Simulation summary

Compound  Space group  Case  Functional  Remark  Result  experiment
GaAl3P4  P-43m  -  the study of doping limits (r2SCAN, against HSE06's band edges)  -  depth of the n-type pinning level below the bottom of the conduction band -0.66 eV; E_F − E_V at the p-type doping limit -0.13 eV  -
Pt17MoO36  P-3m1  -  optB86b-vdW  -  average volume per atom 11.8 A^3/atom  -
ZrTaN  P4/nmm  no spin  r2SCAN+rVV10  -  ρ 11.02 g/cc; cohesive energy (E_coh) 7.66 eV per atom; DOS(E_F) 0.468 per eV per atom  -
chalcopyrite MgSnAs2  I-42d  -  DD-RSH-CAM with spin-orbit coupling  -  theoretical bandgap 1.25 eV  -
MgSnN2  I4_1/amd  -  the study of doping limits (r2SCAN, against HSE06's band edges)  -  E_F − E_V at the p-type doping limit 1.05 eV; depth of the n-type pinning level below the bottom of the conduction band 1.18 eV; larger of the n-type and p-type doping limits 1.18 eV  -
La2ZnO4  Pnma  -  r2SCAN meta-GGA  without LO-TO splitting  ω_max(Γ) 662 cm⁻¹  -
ordered Ga0.75Al0.25N  Pm  -  HSE06 hybrid DFT  -  theoretical min. direct gap 3.72 eV; theoretical SOC-corrected band gap 3.72 eV  Ga0.75Al0.25N (alloy, P63mc): band gap 3.95 eV (film, 106 nm, 300 K, spectroscopic ellipsometry)
In3MoO7(10-2) slab  P2_1  -  r2SCAN+U  -  energy change upon CO adsorption on a metal or metalloid ion -0.43 eV  -
α-quartz SiO2  -  -  r2SCAN, of the electrons alone, at long wavelengths  -  refractive index 1.543; birefringence 0.009  refractive index 1.55 (quartz, average index), size of the birefringence 0.009 (quartz (amethyst), single crystal)
ScSi2(112) slab  I4_1/amd  -  r2SCAN meta-GGA  -  γ_surf 0.94 J/m^2  -
As2TeSe6  C2/m  -  r2SCAN+D4  -  total magnetic moment per atom 0.00 μB per atom  -
CdBeS2  I-42d  -  HSE06 hybrid DFT  -  theoretical min. direct gap 3.52 eV; theoretical SOC-corrected band gap 3.51 eV  -
MnFe4Si3  Amm2  selenium in an interstitial position  r2SCAN meta-GGA  -  binding energy E_b of one inserted Se atom -2.57 eV; change in cell volume induced by one extra selenium atom 12.9 Å^3; total magnetic moment of the cell with one extra Se atom relative to the pristine cell -3.95 Bohr magnetons  -
WGeAs(001) slab  C2/m  -  DFT-LDA  -  work function φ 5.21 eV  -
Nb3Sb2Te5  I-43m  -  r2SCAN meta-GGA  -  total magnetic moment per atom 0.00 μB per atom  -
(NH4)8Ti(TeBr6)3Br6  Pm-3m  -  HSE06+D3  -  total magnetic moment per atom 0.00 μB per atom  -
ZnAlON  Pca21  (010) surface  HSE06, as a correction to r2SCAN+rVV10  -  HSE06-calculated ionization energy (IE) 6.40 eV; HSE06 electron affinity of the most stable surface 2.70 eV  -
Ni2SnSe3  P-3m1  -  r2SCAN+rVV10  -  ρ 6.93 g/cc; energy above the lowest-energy combination of other phases 32 meV per atom; cohesive energy (E_coh) 3.93 eV per atom; DOS(E_F) 0.37 per eV per atom  -
CdSiN2  Pna2_1  tin on the cadmium site  the study of a defect in HSE06 (with r2SCAN's lattice and size correction)  -  HSE06 donor charge transition level below the conduction band minimum 0.68 eV; HSE06 depth of the defect's deepest level from the nearer band edge 0.82 eV  -
HfZr2O  Pnna  -  r2SCAN meta-GGA  -  r2SCAN-calculated fluorine adsorption energy ΔE_F -3.251 eV  -
Cu8Mg4Ge4Te15S  Cm  -  HSEsol  -  ΔE_f -0.40 eV per atom  -
YMoO3(100) slab  Pnma  -  r2SCAN+U  -  γ_surf 1.65 J/m^2  -
LaGaTe2  Cmcm  -  r2SCANh  -  average volume per atom 33.2 A^3/atom  -
fcc Ir  Fm-3m  -  r2SCAN meta-GGA  -  average volume per atom 14.2 A^3/atom  volume 14.15 Å³/atom (diffraction)